Computed values

## B1 silver(I) bromide, biaxial ε_∥ = -0.5%, (111) plane
PW91 results
computed E_g: 0.7 eV
experimental value: unstrained AgBr (Fm-3m): band gap 2.5 eV (powder, UV-vis diffuse reflectance)

## MgNd in P4/mmm
r²SCAN results
computed E_g: 0.0 eV

## polar orthorhombic zirconium oxide
GGA-PBE results
computed E_g: 3.9 eV
experimental value: ZrO2 (phase not stated): band gap 5.7 eV (approximate)

## Li6CTe in P-6m2
LDA results
computed E_g: 0.0 eV

## Be4Se3S in P-43m, biaxial ε_∥ = -3%, (111) plane
HSE06@PBE results
computed E_g: 3.2 eV

## scandium orthoaluminate in R32
PBE0 results
computed E_g: 7.1 eV

## GaAl3P3As in Cm, biaxial ε_∥ = +1%, (001) plane
HSE06@PBE results
computed E_g: 2.1 eV

## RbFeTe2 in C2/c
HSE results
computed E_g: 1.4 eV

## PbWS3Se in P3m1
LDA results
computed E_g: 0.0 eV

## HgCd3Zn3Se7 in R3m
SCAN results
computed E_g: 0.5 eV

## Mo2SSe3 in P-3m1, biaxial ε_∥ = +0.8%, (0001) plane
HSE06@PBE results
computed E_g: 0.9 eV

## Sn2S3Se in Pm
LDA results
computed E_g: 0.8 eV

## TaOTe in Cmmm, same cell size and shape as TaOSe
r²SCAN results
computed E_g: 0.0 eV

## trigonal GST-225, +2% strain along [1-100], no Poisson relaxation
rev-vdW-DF2 results
computed E_g: 0.2 eV
experimental value: unstrained Ge2Sb2Te5 (hexagonal, P-3m1): optical gap 0.5 eV

## Zn2GaAl3O8 in Cm
PBE0@PBE results
computed E_g: 4.8 eV

## GeZnSeTe in P-6m2
SCAN results
computed E_g: 0.0 eV